formula & symmetry & system & theory & remark & result & measured \\
\hline
Pt₃Se₄ & C2/m, no. 12 & - & r²SCAN & - & mass per unit volume 10.59 g/cm^3; mean nearest-neighbor separation 2.544 Å; cell length a 12.92 Å; b 3.915 Å; lattice constant c 6.359 Å; conventional-cell β 118.6 ° & - \\
Sr₂Ca₂Sb₂S & I4/mmm, no. 139 & - & LDA & - & volume 30.8 Å^3/atom & - \\
HfTaSnTe₆ & P3m1, no. 156 & +1% strain applied along the [112̄0] axis & r2SCAN+D3(BJ) & - & cell length a 3.932 Å; lattice constant c 20.26 Å; mass per unit volume 7.564 g/cm^3; mean nearest-neighbor separation 2.868 Å; d_min(Te–first shell) 2.831 Å; distance from Te to its farthest first-shell neighbor 2.911 Å & - \\
fcc argon & - & (111) biaxial strain, ε∥ = +1.6%, ε⊥ = 0 & SCAN+rVV10 & - & electron effective mass m* 0.54 m₀ & unstrained Ar (solid, Fm-3m): electron mass = 0.45 m_e (from Wannier series of CH3I impurity, impurity exciton spectra) \\
Hf₂SnSe₆ & P3̄1m, no. 162 & - & rev-vdW-DF2 & - & incompressibility 32 GPa & - \\
C₇H₅Br₂NO₂ & P1̄, no. 2 & pressurized to 3 GPa & r2SCAN+D3(BJ) & - & volume 10.4 Å^3/atom & C7H5Br2NO2 (P-1) at ambient pressure: volume = 12.35 Å³/atom (293 K, diffraction) \\
GeSe (germanium(II) selenide) & I4/mmm, no. 139 & - & r2SCAN+rVV10 & - & density of states N(E) averaged over approximately EF ± 0.2 eV 0.037 states/eV per atom & - \\
Ca₂Rh₃Zn & R3̄m, no. 166 & - & SCAN & doubtful: it includes the strain energy of another functional's geometry & ΔHf -0.50 eV/atom & - \\
FeCo4Sn5 & P4/mmm & - & r²SCAN & doubtful: two programs disagree under PBEsol & highest spin moment of any atom 1.575 μB & - \\
PdAg₂CuSn₂ & Immm, no. 71 & - & GGA-PBEsol & - & mass per unit volume 9.496 g/cm^3; mean nearest-neighbor separation 2.719 Å; cell length a 3.910 Å; b 4.254 Å; lattice constant c 13.10 Å; mean Pd-site bond distance (CN = 12) 2.818 Å & - \\
Ir4MgZnAl2 & I4/mmm & - & r²SCAN & - & density of states N(E) averaged over approximately EF ± 0.2 eV 0.259 states/eV per atom & - \\
SrAg₄Zn & P6̄m2, no. 187 & - & rMS-RPBEl & - & volume 21.3 Å^3/atom & - \\
C₅H₄F₂OS₂ & C2/c, no. 15 & (100) plane strained biaxially by +1.5% & r2SCAN+D3(BJ) & doubtful & electron effective mass m* 2.72 m₀ & - \\
MnCo₂Al₃ & I4/mmm, no. 139 & - & GGA-PBEsol & - & density of states N(E) averaged over approximately EF ± 0.4 eV 0.644 states/eV per atom; spin polarisation near the Fermi level -46.90 %; Hill-averaged shear modulus GH 110.7 GPa; Hill Young's modulus EH 275.1 GPa; elastic stiffness constant C11 357.5 GPa; elastic stiffness constant C12 53.51 GPa & - \\
Nb₄W₅Co & P4/mmm, no. 123 & - & PET-OMat-S (machine-learned potential) & - & incompressibility 232 GPa & - \\
Mo2W7 & P-3m1 & - & GGA-PBEsol & - & density of states N(E) averaged over approximately EF ± 0.2 eV 0.495 states/eV per atom & - \\
Cr3Au5 & Cmmm & at 6 GPa & r²SCAN & not the ground state & magnetization M 1.58 μB/atom & - \\
HfCoNiSi3 & R3m & +1% biaxial strain in the (0001) plane & vdW-DF & - & density of states N(E) averaged over approximately EF ± 0.2 eV 0.359 states/eV per atom & - \\
NaLiTiF6 & P312 & - & TPSS & - & calculated band gap 5.21 eV & - \\
Sc4InN5 & I4/m & - & GGA-PBEsol & - & volume 11.5 Å^3/atom & - \\
C₂H₆N₄Se₂ & P2₁/c, no. 14 & (001) plane strained biaxially by +1.5% & r2SCAN+D3(BJ) & - & volume 11.5 Å^3/atom & - \\
NbVI₆ & P3̄1m, no. 162 & - & rev-vdW-DF2 & - & density of states N(E) averaged over approximately EF ± 0.2 eV 0.894 states/eV per atom; spin polarisation near the Fermi level 5.41 %; highest spin moment of any atom 2.166 μB & - \\
Ga5As2Sb3 & I-4m2 & - & HSE & - & ΔHf -0.31 eV/atom & - \\
Ga₂BiSb & P4̄m2, no. 115 & 67% unlike-species pairs, P4̄m2 ordering & MS1 & doubtful: it includes the strain energy of another functional's geometry & E − E(P4̄m2 order, 17% unlike pairs) 0.693 meV/atom & - \\